DFT results

VReS3Te (P3m1) by PBE+D3(BJ) => average volume per atom 18.8 Å³/atom
VSn3S7Se (P3m1) by rev-vdW-DF2 => average volume per atom 22.2 Å³/atom
scandium aluminate (ScAlO3) (R32) by GGA-PBEsol => average volume per atom 10.0 Å³/atom; vs measured: ScAlO3 (Pnma): volume 9.30 Å³/atom (293 K, diffraction)
CdHgSTe (R3m) by PET-OMAD-S (machine-learned potential) => average volume per atom 29.6 Å³/atom
RhNbO4 (I41md) by PET-MAD-S 1.6 (machine-learned potential) => average volume per atom 11.2 Å³/atom
B2 AgMg (Pm-3m) by PET-OMAD-S (machine-learned potential) => average volume per atom 17.6 Å³/atom; vs measured: volume 18.16 Å³/atom (diffraction)
CoAu3AgCd3 (P4mm), uniaxial strain ∥ [001]: -0.8% by GGA-PBE => average volume per atom 18.1 Å³/atom
SnSi7 (P-4m2) by PET-OMat-S (machine-learned potential) => average volume per atom 22.1 Å³/atom
Ta3W2Ru5 (P4/mmm) by WC => average volume per atom 15.3 Å³/atom
ScInN2 (R-3m), at a pressure of 12 GPa by MACE-MPA-0+D3(BJ) (machine-learned potential) => average volume per atom 11.2 Å³/atom
Ga5NP2As2 (R3m) by r²SCAN => average volume per atom 19.4 Å³/atom
InGaPSb (P3m1) by MACE-MPA-0 (machine-learned potential) => average volume per atom 28.7 Å³/atom
InGa5P6 (Cm), +1.5% biaxial strain in the (001) plane by GFN1-xTB (tight binding) => average volume per atom 23.3 Å³/atom
Zr2CrSi6 (C222) by PET-OMat-S (machine-learned potential) => average volume per atom 15.1 Å³/atom
Ti3MoAl8 (Imm2) by EAM (force field) => average volume per atom 17.1 Å³/atom
mixed-valence perovskite CsAuCl3, uniaxial strain ∥ [001]: +0.8% by GGA-PBEsol => average volume per atom 29.2 Å³/atom; vs measured: unstrained CsAuCl3 (I4/mmm): volume 30.49 Å³/atom (diffraction)
B4PN3 (P-43m) by GGA-PBE => average volume per atom 7.4 Å³/atom
TaWN2 (Pmm2) by PET-OMat-S (machine-learned potential) => average volume per atom 10.7 Å³/atom
TaRu2Al (P4/mmm) by GGA-PBEsol => average volume per atom 14.4 Å³/atom
Co4HfAl3 (Im-3m) by GGA-PBE => average volume per atom 12.8 Å³/atom
CCoTS (Cu2CoSnS4) (Fmm2), uniaxial strain ∥ [010]: +3% by GGA-PBEsol => average volume per atom 18.9 Å³/atom; vs measured: unstrained Cu2CoSnS4 (I-42m): volume 19.63 Å³/atom (diffraction)
InAlO3 (R3), +0.75% biaxial strain in the (0001) plane by MACE-MPA-0 (machine-learned potential) => average volume per atom 11.3 Å³/atom
BaSr2Zr3O9 (P-3m1) by MACE-MPA-0+D3(BJ) (machine-learned potential) => average volume per atom 14.8 Å³/atom
La2ScAlO6 (R-3) by SevenNet-l3i5 (machine-learned potential) => average volume per atom 12.3 Å³/atom